{"compound": "TaNbW2S8", "space_group": "Pmm2", "method": "GFN1-xTB (tight binding)", "K0 [GPa]": 59}
{"compound": "Sc3Al2N5", "space_group": "C2/m", "method": "MACE-MPA-0 (machine-learned potential)", "remark": "without LO-TO splitting", "ω_max(Γ) [cm⁻¹]": 639}
{"compound": "BaSrHf2O6", "space_group": "Fm-3m", "method": "PBE", "remark": "doubtful: the cell's symmetry or starting geometry may have kept it from a lower structure", "hole conductivity effective mass (directional harmonic mean) [mₑ]": 1.183}
{"compound": "YZn", "space_group": "Pm-3m", "system": "keeping the YCu lattice", "method": "PBEsol", "nearest-neighbor distance averaged over all atoms [Å]": 2.969, "mean bond length between the Zn site and its 8 nearest neighbours [Å]": 2.969}
{"compound": "Sn3SiSe8", "space_group": "C2/m", "method": "PBEsol", "E_f [eV atom⁻¹]": -0.17}
{"compound": "BP", "space_group": "P6_3/mmc", "method": "rVV10", "remark": "doubtful: the gap is so narrow that the bands may be crossed or inverted", "calculated bandgap [eV]": 0.05, "experimental value": "BP (F-43m): band gap = 2.1 eV"}
{"compound": "ilmenite-type MnGeO3", "method": "PBEsol", "effective mass of electrons [mₑ]": 0.32}
{"compound": "In4PAs2Sb", "space_group": "Cm", "system": "biaxially strained by -2.25% in the (001) plane", "method": "revPBE+D3(BJ)", "E(ε) − E(0) [meV per atom]": 7.765, "average in-plane stress (σxx + σyy)/2 (tensile > 0) [GPa]": -1.966}
{"compound": "ZrMoP", "space_group": "P-62m", "method": "PBE", "density of states at the Fermi level [states/eV per atom]": 0.437}
{"compound": "rutile NbO2", "space_group": "P4_2/mnm", "system": "pressure: 4 GPa", "method": "SevenNet-l3i5 (machine-learned potential)", "V/N [Å3/atom]": 12.0, "experimental value": "NbO2 (I41/a) at ambient pressure: volume = 11.72 Å³/atom (diffraction)"}
{"compound": "Mg2ZnO3", "space_group": "P-3m1", "method": "PBE", "hole conductivity effective mass (directional harmonic mean) [mₑ]": 1.076}
{"compound": "Sb2V2P3Cl3", "space_group": "Pmm2", "method": "PBE", "net magnetization [μB/atom]": 0.40}